Simulation summary

Within HSEsol, Cd24Mg7Te32Zn in Fmm2 is found to have a density ρ of 5.42 g/cm3 and a decomposition energy (negative if stable) of 3 meV per atom.
Within DFT-r2SCAN, Hf2TcOs in Fm-3m is found to have an elongation of the equilibrium crystal shape of 1, an equilibrium morphology flatness of 1, a proportion of the equilibrium particle surface occupied by the dominant facet type of 44.6 %, a Wulff-averaged surface energy of 2.80 J/m², a formation energy at a particle size of 5 nm of -0.304 eV/atom and a sphericity of the equilibrium crystal shape of 0.97.
Within DFT-HSE06, ordered Mg0.5Zn0.5S in P-4m2 is found to have an atomic volume of 21.4 Å³ per atom.
When LaO4P (P21/c) is measured, the formation enthalpy is -3.3036 eV/atom (monoclinic, 298 K). LaO4P in P2_1/c was studied in DFT-r2SCAN, where its formation enthalpy equals -3.30 eV/atom.
Within r2SCAN+U, CoO8V3 in Iba2 is found to have a density ρ of 3.81 g/cm3 and a decomposition energy (negative if stable) of -6 meV per atom.
Within DFT-HSE06, O11P2W2 in P2_1/m is found to have a calculated min. direct gap of 3.86 eV and a calculated band gap with SOC of 3.82 eV.
ilmenite-type MgGeO3 in R-3 was studied in derived from a search for surface states (r2SCAN), where its bulk bandgap retention at the surface with a semilocal functional equals 96 %.
The point defect B_{Si} in 8H-CSi was studied in derived from HSE06, and from the study of a defect (r2SCAN, against HSE06's band edges, with one trapped carrier's self-interaction removed), where its ΔE between dopant acceptor level E_A and nearest band edge equals 0.44 eV.
Ga3N20O56W in P1 was studied in r2SCAN+rVV10, where its bulk elastic modulus equals 16 GPa.
When O6Sb2Sr (P-31m) is measured, the band gap is 5.0 eV (powder, optical). PbSb2O6-type O6Sb2Sr was studied in DFT-HSE06, where its calculated band gap equals 4.90 eV.
Within DFT-r2SCAN, FeSi-type SiTc is found to have a magnetic moment of 0.00 Bohr magnetons per atom.
Al2Au2Nd (112) in P4/nmm was studied in the study of adsorption in HSE06 (starting from r2SCAN's structures), where its HSE06 adsorption energy of COOH equals -1.68 eV, its HSE06 adsorption energy difference (COOH minus HCOO) equals 1.407 eV and its HSE06 adsorption energy of HCOO equals -3.09 eV.
Cr4V3 in R3m was studied in DFT-r2SCAN, where its maximum local magnetic moment equals 2.17 μ_B, its μ_0M_s equals 0.00 T, its absolute spin polarisation at the Fermi level equals 34 % and its energy of the lowest non-ferromagnetic order relative to the ferromagnetic state equals -47 meV per magnetic atom.
Within r2SCAN+rVV10, Cd2Ta2O7 in Fd-3m is found to have a density ρ of 8.35 g/cm3, a decomposition energy (negative if stable) of -22 meV per atom and a cohesive energy E_c of 6.11 eV/atom.
The (0001) surface of WRu3 in P63/mmc was studied in the study of adsorption in the RPA (on RPBE's orbitals and structures), where its E_top − E_other for CO (RPA, most favorable other site) equals -0.03 eV.
β-BiPd was studied in DFT-r2SCAN, where its formation enthalpy equals -0.26 eV/atom.